Computed values

Sc2GaS (C2/m) | DFT-r2SCAN | V/N: 19.2 Å^3/atom
NaBaBO3 (C2/m) | DFT-PBEsol | lowest optical phonon frequency at Γ (imaginary shown as negative): 82.39 1/cm | ⟨ε_∞⟩: 3.184 | static refractive index n(0) averaged over directions: 1.784
AlNbO4 (I-4m2) | PET-OMat-S+D3(BJ) (machine-learned potential) | lowest optical phonon frequency at Γ (imaginary shown as negative): 167.7 1/cm | average lattice thermal conductivity at 300 K: 12.02 W/m-K | lattice thermal conductivity perpendicular to the c axis at 300 K: 14.05 W/m-K | c-axis phonon thermal conductivity κ_ph at T = 300 K: 7.942 W/m-K | mean κ_lat of the monoisotopic crystal at T = 300 K: 12.02 W/m-K [experiment: AlNbO4 (C2/m): thermal conductivity 2 W/(m K) (polycrystal, 90.6% dense, 298 K, laser flash with DSC heat capacity)]
BaAu2Sn2 (P21/m) | DFT-r2SCAN (remark: without LO-TO splitting) | highest phonon wavenumber at q = 0 (without LO–TO splitting): 148 1/cm
NaSr2LaSe4 (P2/m) | DFT-HSE06 | lowest optical phonon frequency at Γ (imaginary shown as negative): 63.36 1/cm
CsRbLu2O4 (P-6m2) | DFT-r2SCAN | reciprocal of the direction-averaged inverse hole effective mass: 1.722 m₀
In5P2As2Sb (Cm), -0.8% axial strain in the [100] direction | DFT-r2SCAN | a-axis length: 14.23 Å | lattice constant b: 4.330 Å | cell length c: 10.58 Å | theoretical density: 5.301 g/cm3 | ⟨d_NN⟩: 2.599 Å | shortest P nearest-neighbour distance: 2.551 Å
VTaNbIr (F-43m) | DFT-r2SCAN | V/N: 15.6 Å^3/atom
NaAcPb2Se4 (I4/mmm) | mTASK | reciprocal of the direction-averaged inverse hole effective mass: 0.184 m₀
FeRhPt4 (Amm2), in the unit cell of FeRhNi4 | DFT (LDA) | DOS near E_F (about ±0.2 eV): 1.165 states/eV per atom | electron spin polarization in an energy window around E_F: 20.31 % | highest spin magnetic moment among all atomic sites: 2.180 μ_B
BaSe3 (P-421m) | DFT-HSE06 | theoretical bandgap energy: 1.91 eV [experiment: band gap 1.6 eV (powder, optical absorption edge)]
ZrV2Mo3 (Cmmm) | DFT-PBEsol | theoretical density: 8.697 g/cm3 | ⟨d_NN⟩: 2.599 Å | a-axis length: 4.513 Å | lattice constant b: 13.05 Å | cell length c: 3.117 Å | average distance from the Zr site to its 8 nearest neighbors: 2.762 Å
Cd4Zn3S7 (R3m) | DFT-r2SCAN | a-axis length: 3.991 Å | cell length c: 69.42 Å | theoretical density: 4.528 g/cm3 | ⟨d_NN⟩: 2.416 Å
TiMoVCrC2 (P4mm) | LAK | theoretical bandgap energy: 0.00 eV
NbB2 (P63/mmc) | DFT-HSE06 | theoretical bandgap energy: 0.00 eV [experiment: NbB2 (phase not stated): band gap 0 eV (metallic, no gap)]
W3Ta (P4/mmm) | DFT-PBEsol (remark: without LO-TO splitting) | highest phonon wavenumber at q = 0 (without LO–TO splitting): 219 1/cm
Hf2Mo3Pt (R-3m) | rev-vdW-DF2 | V/N: 17.6 Å^3/atom
Ti2Mo2C3 (C2/m), (001)-plane biaxial strain: +1.5% | PET-OMat-S (machine-learned potential) (remark: without LO-TO splitting) | highest phonon wavenumber at q = 0 (without LO–TO splitting): 708 1/cm
Nb5Pt (Cmmm) | DFT-r2SCAN | Debye temperature from elastic constants: 328.5 K
Sc2Se2Te (Immm) | HISS (remark: without LO-TO splitting) | highest phonon wavenumber at q = 0 (without LO–TO splitting): 270 1/cm
Nb2SiP (P4mm) | PET-OMat-S (machine-learned potential) | elastic constant C44: 17.76 GPa | Poisson's ratio (Voigt–Reuss–Hill average): 0.336 | longitudinal sound velocity v_l (polycrystalline): 5.977 km/s | transverse sound velocity v_t of the polycrystalline aggregate: 2.972 km/s | Debye temperature from elastic constants: 395.0 K
Cu2Al2SeS3 (C2) | MACE-MPA-0 (machine-learned potential) | V/N: 19.6 Å^3/atom
Cd2HgZnTe4 (P-4m2) | PET-MAD-S 1.6 (machine-learned potential) | heat of formation: -0.48 eV per atom
Ti4NiAg (P4/mmm) | DFT-PBEsol (remark: without LO-TO splitting) | highest phonon wavenumber at q = 0 (without LO–TO splitting): 317 1/cm
GaAl3As3Sb (Cm) | DFT-HSE06 | theoretical bandgap energy: 1.54 eV
NaRbTeSe (P3m1) | DFT-PBEsol | lowest optical phonon frequency at Γ (imaginary shown as negative): 32.93 1/cm
Sr2BeP2 (Cmc21) | DFT-HSE06 | V/N: 24.7 Å^3/atom
CuGa3As2Se2 (P-4m2) | DFT-r2SCAN (remark: doubtful: the gap is so narrow that the bands may be inverted) | conduction-band effective mass: 0.04 m₀
hexagonal ZnTe (P63mc), (10-10)-plane biaxial strain: -2.4% | Stillinger-Weber (force field) | energy relative to the unstrained structure: 8.723 meV/atom | mean in-plane stress σ_∥ (positive = tensile): -2.146 GPa
NaBaTa2O6 (P4/mmm) | DFT-PBEsol | V/N: 12.9 Å^3/atom
NiBiTe (Pmn21) | BEEF-vdW | heat of formation: -0.13 eV per atom
TiLi (P4/nmm) | HISS (remark: without LO-TO splitting) | highest phonon wavenumber at q = 0 (without LO–TO splitting): 342 1/cm